[r²SCAN] Nd3ScO6 [R-3]: highest principal lattice thermal conductivity (LTC) at room temperature from an r2SCAN phonon BTE calculation = 8.69 W m-1 K-1
[r²SCANh] In2BP3O12 [P63/m]: mean atomic volume = 12.6 A^3/atom [measured: volume 12.42 Å³/atom (293 K, diffraction)]
[r²SCAN] CuNbO3 [R-3]: formation enthalpy = -2.07 eV per atom
[ensemble Monte Carlo (on r²SCAN's valleys corrected by HSE06)] SrZn2As2 [P-3m1] (remark: with couplings borrowed from higher states): drop in electron drift velocity from its peak to its value at twice the peak field = 13 %, maximum electron drift velocity = 1.09 10⁷ cm/s, field strength at which the electron drift velocity rises to 90% of its maximum = 18 kV/cm, Monte Carlo electron mobility along the field = 720 cm2/V·s, average electron energy at 20 kV/cm = 0.091 eV, average electron velocity over the first 50 nm at 20 kV/cm = 0.97 10⁷ cm/s